{"formula": "vulcanite (copper monotelluride)", "sg": "Pmmn", "case": "atomically thin sheet, 2 layers", "xc": "PBE+D3", "calculated bandgap [eV]": 0.0}
{"formula": "YScInN₃", "case": "(010) thin film, about 7 Å thick (on the ordered crystal's own axes)", "xc": "LAK", "ionization potential [eV]": 4.1}
{"formula": "TaNb2WO8", "sg": "Cmm2", "case": "Sb substituting for Nb (site 2 of 2), 25% Sb", "xc": "r2SCAN", "N(E) within ~0.4 eV of EF [states/eV per atom]": 0.331}
{"formula": "α-quartz silica", "case": "(0001) surface plane, 12.7 Å film", "xc": "HSE06@PBE", "ionization potential [eV]": 9.7, "experiment": "SiO2 (amorphous): ionisation energy 9.4 eV"}
{"formula": "Au8Pb3Ge", "sg": "P-4m2", "xc": "SevenNet-l3i5 (machine-learned potential)", "remark": "doubtful: the cell and its end members may not have kept one structure", "mixing enthalpy with respect to Fd3̄m Au₂Pb and Fd3̄m Au₂Ge [meV atom⁻¹]": -7.158}
{"formula": "SnSi₃O₈", "sg": "Cmmm", "xc": "r2SCAN", "calculated largest Eg near the Fermi energy [eV]": 3.832, "calculated HOMO-LUMO gap [eV]": 3.832}
{"formula": "InAlP₂", "sg": "Pmn2₁", "xc": "HSE06", "calculated smallest direct gap [eV]": 2.294, "experiment": "In0.5Al0.5P (zincblende random alloy, F-43m): smallest direct gap 2.6 eV (film, low-temperature optical absorption)"}
{"formula": "Cs₂H₄AsPO₈", "sg": "Pm", "xc": "MACE-MPA-0 (machine-learned potential)", "formation energy [eV per atom]": -1.8}
{"formula": "In₂SiS", "sg": "R3m", "case": "(112̄0) surface plane, 8.5 Å film", "xc": "LDA", "ionization potential [eV]": 5.0}
{"formula": "WSSe", "sg": "P3̄m1", "case": "atomically thin sheet, 2 layers", "xc": "LDA", "electron effective mass [m_e]": 0.57}
{"formula": "Cd₄Se₃S", "sg": "P4̄3m", "case": "In on the Cd site, 1 in 16", "xc": "PBEsol", "remark": "doubtful", "substitutional energy [eV]": 0.6}
{"formula": "Ga2Ge2O7", "sg": "C2/c", "case": "(001) surface, 4.6 Å film", "xc": "HSE06@PBE", "calculated smallest direct gap [eV]": 4.503}
{"formula": "Si₂CGe", "sg": "P4̄m2", "case": "neutral interstitial Ge, 32-atom cell, from the pure elements", "xc": "PBE", "E_f [eV]": 2.3}
{"formula": "MgSiO3", "sg": "Pnma", "xc": "PBE", "cell volume per atom [A^3/atom]": 8, "experiment": "volume 8.12 Å³/atom (diffraction)"}
{"formula": "Na₃LiS₆", "sg": "Cm", "xc": "PBEsol", "mass density [g/cc]": 2.222, "mean NN distance [Å]": 2.380, "a [Å]": 8.435, "cell parameter along the b axis [Å]": 6.789, "c [Å]": 7.011, "angle β between the conventional lattice vectors a and c [°]": 92.86}
{"formula": "Hf₂CN", "sg": "C2", "case": "Se on the C site (site 3 of 3), 1 in 9", "xc": "revTPSS", "N(E) within ~0.4 eV of EF [states/eV per atom]": 0.228}